Task: estimate the r2SCAN result for Cu24Sn3RuW4S32 [I-42m].
Answer: B0 84 GPa

Task: estimate the r2SCAN+U+rVV10 result for lepidocrocite (FeO(OH)) [No. 36].
Answer: B0 101 GPa
Experiment gives FeO(OH) (phase not stated) a bulk modulus of 111 GPa.

Task: estimate the r2SCAN result for CoGa14AlO24 [P1].
Answer: B0 185 GPa

Q: What does r2SCAN give for CuMn₂F₉ [No. 164]?
A: The B0 is 109 GPa.

Q: What does PBEsol give for Sc35FeSb18P18 [P3m1]?
A: The B0 is 84 GPa.

Task: estimate the r2SCAN result for ferberite (FeWO₄).
Answer: B0 162 GPa
Measurements on it find a bulk modulus of 136 GPa (powder, high-pressure XRD to 20 GPa).

Task: estimate the r2SCAN result for RhZr₇Ge₈O₃₂ [No. 1].
Answer: B0 210 GPa

Q: What does r2SCAN+U give for Sr₂GdMoO₆ [No. 14]?
A: The B0 is 141 GPa.

Task: estimate the r2SCAN result for Tm₂Mn₂Co₁₅ [No. 166].
Answer: B0 160 GPa

Q: What does r2SCAN give for PrRh₂P₂ [No. 129]?
A: The B0 is 167 GPa.

Q: What does r2SCAN give for CaIrB [No. 62]?
A: The B0 is 75 GPa.

Task: estimate the r2SCAN result for HfMoAl [No. 74].
Answer: B0 163 GPa